wurtzite BP, neutral vacant phosphorus site, 36-atom supercell
functional: PBE
average nearest-neighbor outward relaxation at the defect site: 0.142 angstrom
largest host-atom relaxation distance: 0.153 angstrom

(10-10)-oriented rhombohedral C2 Hf1 Nb1 surface (R-3m, rhombohedral), thickness t = 3.7 Å
functional: PBE
work function: 3.26 eV

tetragonal Al5 Cu1 Mo1 W1 (P4/mmm, tetragonal), manganese atom occupying a tungsten lattice site, substituted fraction x = 1/4
functional: optB86b-vdW
density of states within about 0.4 eV of the Fermi energy: 0.225 states/eV per atom
DOS spin polarization near EF: 4.73 %
net spin magnetic moment per cell: 1.247 μ_B
largest atomic spin magnetic moment: 1.685 μ_B

(11-20)-oriented hexagonal Na1 P1 Sn1 surface (P6_3mc, hexagonal), thickness t = 7.7 Å
functional: PBE
theoretical energy gap: 1.08 eV
experiment: bulk Na1 P1 Sn1 (P63mc): band gap = 0.95 eV (powder, diffuse reflectance)

monoclinic In1 N6 Sc3 Y2 (C2/m, monoclinic)
functional: r2SCAN
hole effective mass (harmonic mean over directions): 0.624 m₀

C15 ZrMn2
functional: LDA
density of states within about 0.4 eV of the Fermi energy: 1.190 states/eV per atom
DOS spin polarization near EF: 29.37 %
largest atomic spin magnetic moment: 0.904 μ_B

(11-20)-oriented rhombohedral Mo1 Na1 O2 surface (R-3m, rhombohedral), thickness t = 4.2 Å
functional: RPBE
remark: doubtful: it includes the strain energy of another functional's geometry
specific surface energy: 0.96 J/m^2

trigonal Ga1 In2 Sb3 (P3m1, trigonal), cadmium atom occupying an indium lattice site (site 2 of 2), substituted fraction x = 1/8
functional: PBEsol
substitution energy: 0.38 eV

ReSTe (R3m), sheet, 2 layers
functional: PBEsol
remark: doubtful
work function: 4.64 eV

orthorhombic Cl1 Cr1 O1 (Pmmn, orthorhombic)
functional: rev-vdW-DF2
theoretical energy gap: 0.59 eV
experiment: band gap = 3.2 eV

rhombohedral As1 Ce2 N1 (R-3m, rhombohedral)
functional: PET-OMat-S (machine-learned potential)
V/N: 20.7 A^3/atom

Ce2Al2GeSi (Imm2), (010) surface, 4.2 Å film
functional: PBE
density of states within about 0.2 eV of the Fermi energy: 2.344 states/eV per atom
DOS spin polarization near EF: 66.75 %
largest atomic spin magnetic moment: 0.919 μ_B